DFT results

formula  space group  case  experiment  theory  remark  result
Cu<sub>2</sub>InGaTe<sub>4</sub>  #82  ε = +3% along [001], all other strain components zero  -  GGA-PBEsol  -  axial stress under uniaxial loading (tensile positive) 2.115 GPa
Co3NiSi8  Cmmm  +1% biaxial strain in the (001) plane, other dimensions held  -  GFN1-xTB (tight binding)  -  total energy per atom referenced to zero strain 2.661 meV per atom; average in-plane stress (tensile positive) 2.939 GPa
LaRu<sub>3</sub>Si<sub>2</sub>  #191  uniaxial [0001] strain of -3%  unstrained LaRu3Si2 (phase not stated): band gap 0 eV (a metal, no gap)  r2SCAN+SOC  doubtful: it relaxed to a cell whose proportions differ from the given one's by over 8%  computed E<sub>g</sub> 0.0 eV
WMo  #67  (010) plane strained biaxially by +2%  -  GGA-PBE  -  V/N 16 Å³ per atom
SnPbGe<sub>2</sub>  #115  ε<sub>biax</sub> = -1.5% in the (110) plane, all other strains zero  -  optB86b-vdW  doubtful  electronic density of states near the Fermi level (within about 0.2 eV) 0.118 states/eV per atom
MgZn3S4  Pmm2  +3% biaxial strain in the (001) plane  Zn0.75Mg0.25S (alloy, P63mc): band gap 3.95 eV (film, 300 K, optical transmission)  LDA  -  computed E<sub>g</sub> 2.2 eV
SnSi4Ge5  Cm  -1% uniaxial strain along [001]  -  SevenNet-0 (machine-learned potential)  -  total energy per atom referenced to zero strain 0.530 meV per atom; axial stress under uniaxial loading (tensile positive) -0.729 GPa
FeIr<sub>2</sub>Sn<sub>3</sub>  #65  -  -  LDA  -  electronic density of states near the Fermi level (within about 0.2 eV) 0.936 states/eV per atom; spin polarisation of the electronic states near the Fermi level -67.29 %; largest local spin magnetic moment μ<sub>spin</sub> 1.519 μ_B
Li<sub>4</sub>SrN<sub>2</sub>  #141  (001) plane strained biaxially by -1.5%  -  GGA-PBEsol  -  effective mass of electrons 0.27 mₑ
Fe<sub>2</sub>SbTe  #187  -  -  GGA-PBEsol  -  bulk modulus B 123 GPa
ScSbTe3  R3m  -  -  PBE+D3(BJ)  -  crystal density 6.120 g/cm³; average distance from each atom to its closest neighbor 2.920 angstrom; lattice parameter a 4.154 angstrom; unit cell dimension c 29.94 angstrom; mean Sc-site bond distance (CN = 6) 2.923 angstrom
Li<sub>4</sub>BaMgSi<sub>2</sub>  #25  (100) plane strained biaxially by -3.6%  -  GGA-PBEsol  doubtful: the average over energy may be far from the value at the Fermi level itself, and can even change the other way  electronic density of states near the Fermi level (within about 0.2 eV) 0.166 states/eV per atom
CdZnSeTe  #156  (0001) plane strained biaxially by -0.5%  -  HSE  -  computed E<sub>g</sub> 0.4 eV
Sn3Zn3As4  P-42m  at 2 GPa  -  GGA-PBE  doubtful  electronic density of states near the Fermi level (within about 0.2 eV) 0.255 states/eV per atom
MoMn<sub>3</sub>O<sub>8</sub>  #10  ε<sub>biax</sub> = +2% in the (001) plane, all other strains zero  -  SevenNet-l3i5 (machine-learned potential)  -  total energy per atom referenced to zero strain 9.123 meV per atom; average in-plane stress (tensile positive) 6.508 GPa
TiSi<sub>3</sub>C<sub>4</sub>  #156  -  -  GFN1-xTB (tight binding)  -  harmonic average of the effective mass of holes over crystal directions 1.250 mₑ; isotropic shear modulus μ (Hill approximation) 91.20 GPa; E<sub>VRH</sub> 235.7 GPa; elastic modulus C<sub>11</sub> 358.9 GPa; elastic modulus C<sub>12</sub> 130.8 GPa
FeCoPtNi  #47  uniaxial [010] strain of -0.75%  -  GGA-PBEsol  -  first-shell Ni bond distance (max.) 2.583 angstrom; avg. transverse strain ε<sub>T</sub> 0.285 %
In6AlP7  I-4m2  +4.5% biaxial strain in the (001) plane  -  GFN1-xTB (tight binding)  -  total energy per atom referenced to zero strain 23.12 meV per atom; average in-plane stress (tensile positive) 3.179 GPa
GeTiO<sub>3</sub>  #99  -  -  GGA-PBEsol  -  crystal density 4.538 g/cm³; average distance from each atom to its closest neighbor 1.901 angstrom; lattice parameter a 3.715 angstrom; unit cell dimension c 4.467 angstrom; mean Ge-site bond distance (CN = 8) 2.498 angstrom
w-BN  P63mc  +1.6% biaxial strain in the (10-10) plane  unstrained BN (hexagonal, P63/mmc): band gap 6.4 eV (approximate)  GW (G0W0 from PBE)  -  computed E<sub>g</sub> 6.7 eV
InGaN<sub>2</sub>  #156  uniaxial [1-100] strain of +2.4%  -  GFN1-xTB (tight binding)  -  total energy per atom referenced to zero strain 2.728 meV per atom; axial stress under uniaxial loading (tensile positive) 2.442 GPa
SiGeSeS3  P1  -  -  GGA-PBEsol  -  V/N 24 Å³ per atom
Al<sub>3</sub>FeCo<sub>2</sub>Ni<sub>2</sub>  #107  -  -  LDA  -  electronic density of states near the Fermi level (within about 0.2 eV) 0.689 states/eV per atom; spin polarisation of the electronic states near the Fermi level -28.95 %; largest local spin magnetic moment μ<sub>spin</sub> 2.621 μ_B
wurtzite SiGe  #186  uniaxial [0001] strain of -1.2%  -  Tersoff (force field)  -  total energy per atom referenced to zero strain 1.587 meV per atom; axial stress under uniaxial loading (tensile positive) -1.998 GPa
NaSr<sub>2</sub>LaTi<sub>4</sub>O<sub>12</sub>  #111  (001) plane strained biaxially by +1.6%  -  GGA-PBE  -  V/N 12 Å³ per atom
aluminum orthotantalate  #12  uniaxial [010] strain of +3%  -  HSE06@PBE  -  computed minimum direct band gap 6.114 eV
PtCd2Zn  P4/mmm  -  -  SevenNet-l3i5 (machine-learned potential)  without LO-TO splitting  highest-frequency Γ mode without LO–TO splitting 190 1/cm
FeBiO3  Pm-3m  -  FeBiO3 (perovskite): saturation moment per atom 0.01 μB (in a saturating field, 5 K, weak ferromagnetism of canted antiferromagnet, epitaxial film, SQUID magnetometry)  PW91  -  total magnetic moment per atom 0.6 μB per atom
ScLu2AlO6  R3  -  -  SevenNet-l3i5 (machine-learned potential)  -  frequency of the lowest Γ-point optical mode (negative values denote imaginary frequencies) 118.4 1/cm
2H-stannic sulfide  #164  ε<sub>biax</sub> = +1% in the (0001) plane, all other strains zero  -  vdW-DF-cx  -  total energy per atom referenced to zero strain 2.180 meV per atom; average in-plane stress (tensile positive) 1.464 GPa
GaAlPSb  #25  -  -  LDA  -  transverse wave speed c<sub>T</sub> in a polycrystalline solid 3.049 km/s; Θ<sub>D</sub> (elastic) 351.1 K
TiO2-II  Pbcn  +1% uniaxial strain along [001]  TiO2 (Pbcn): band gap 3.18 eV (powder, nanostructure, valence-loss EELS and UV-VIS diffuse reflectance)  LDA  -  computed E<sub>g</sub> 2.5 eV